DFT results

## KMnCl2 in P4/mmm
r²SCAN+U results
volume: 27 Å³ per atom

## Hf1 Re1 in No. 221
r²SCAN results
bulk modulus: 218 GPa

## Br1 C1 Sc2 in No. 194
r²SCAN results
density: 4.37 g/cm³
cohesive energy: 5.36 eV/atom
states at Fermi level: 0.417 per eV per atom

## cubic perovskite SrMnO3
r²SCAN results
magnetic moment: 0.0 μB per atom

## F3 Fe1 in No. 155
r²SCAN+U results
volume: 12 Å³ per atom
experiment: F3 Fe1 (R-3c): volume = 12.98 Å³/atom (diffraction)

## Cr1 O3 V1 in No. 160
r²SCAN+U results
magnetic moment: 1.0 μB per atom